Simulation summary

PBEsol gives ordered FrInI1.5Br0.5 (Pm, No. 6) a V/N of 46.7 Å³/atom.
r²SCAN predicts that Zr2C (P-31m, No. 162) has a V/N of 17.0 Å³/atom.
PBEsol gives W3RhAl4 (Cmmm, No. 65) a V/N of 14.7 Å³/atom.
PBEsol predicts that NaLiCa2AsP (Pm) has a V/N of 24.5 Å³/atom.
r²SCAN predicts that Y3AlN (Pm-3m, No. 221) has a V/N of 21.7 Å³/atom.
PBEsol gives ordered ZnSiPSb0.5As0.5 (C2, No. 5) a V/N of 21.2 Å³/atom.
HSE06 gives Ta2WAl (Fm-3m, No. 225) a V/N of 16.8 Å³/atom.
PBEsol predicts that W6AlGa2C3 (Cm, No. 8) has a V/N of 13.0 Å³/atom.
SCAN+rVV10 gives CsTe (Pbam, No. 55) a V/N of 44.2 Å³/atom.
r²SCAN gives LiCaTeI (R3m, No. 160) a V/N of 40.1 Å³/atom.
HSE06 predicts that ordered Ca5Mg0.5Cd0.5 (I4/mmm, No. 139) has a V/N of 39.3 Å³/atom.
SG4 gives Sc2TiIr3 (P2/m, No. 10) a V/N of 15.7 Å³/atom.
CHGNet 0.3.0 (machine-learned potential) gives B5PAsSb3 (R3m, No. 160) a V/N of 16.0 Å³/atom.
PET-OMat-S (machine-learned potential) predicts that RhPt3B4 (C222, No. 21) has a V/N of 13.7 Å³/atom.
MACE-MPA-0 (machine-learned potential) gives CaCuN (P42/mmc, No. 131) a V/N of 15.4 Å³/atom.
AM05 gives stannite Cu2CdGeSe4 (I-42m) a V/N of 23.5 Å³/atom.
PET-OMAD-S (machine-learned potential) gives RuSn2 (I4/mcm, No. 140) (-1% (110) biaxial strain) a V/N of 18.9 Å³/atom. Experiment gives unstrained RuSn2 (I4/mcm) a volume of 19.37 Å³/atom (diffraction).
r²SCAN predicts that CsZn2BO3Cl2 (R32, No. 155) has a V/N of 23.1 Å³/atom.
LDA predicts that LiBaAlBi2 (I-4m2) has a V/N of 28.2 Å³/atom.
PBEsol gives SrPdTe (I41md, No. 109) a V/N of 26.3 Å³/atom.
MACE-MPA-0 (machine-learned potential) gives MgSc2In (Pmmm) a V/N of 23.0 Å³/atom.
PBEsol gives LaYMo2N6 (Pm, No. 6) (+2.4% [001] uniaxial strain) a V/N of 16.0 Å³/atom.
HISS predicts that Nb5VIn2 (I4/mmm, No. 139) has a V/N of 18.0 Å³/atom.
rVV10 gives In4Al2PSb5 (P3m1, No. 156) a V/N of 32.9 Å³/atom.
LDA gives MgCd2Zn3Te6 (P3m1) a V/N of 29.9 Å³/atom.
r²SCAN gives InO (I4/mmm, No. 139) a V/N of 18.3 Å³/atom.
MEAM (force field) predicts that Si2C3 (I-4m2) has a V/N of 9.1 Å³/atom.
PBEsol predicts that ordered Mg0.5Hg0.25Zn0.25Se (P-4m2, No. 115) has a V/N of 25.8 Å³/atom.
optPBE-vdW predicts that Mn2CoIn (F-43m) (-1.5% biaxial strain in the (111) plane) (remark: not the ground state) has a V/N of 14.5 Å³/atom.
HSE06 predicts that MnWO4 (P-1, No. 2) (remark: not the ground state) has a V/N of 11.6 Å³/atom. In the lab, MnWO4 (P2/c) shows a volume of 11.58 Å³/atom (diffraction).
SOGGA11 predicts that KRbNa2S2 (P4mm) has a V/N of 31.3 Å³/atom.
PBEsol predicts that CdZn2S2Se (I-4m2, No. 119) (at 2 GPa) has a V/N of 21.5 Å³/atom.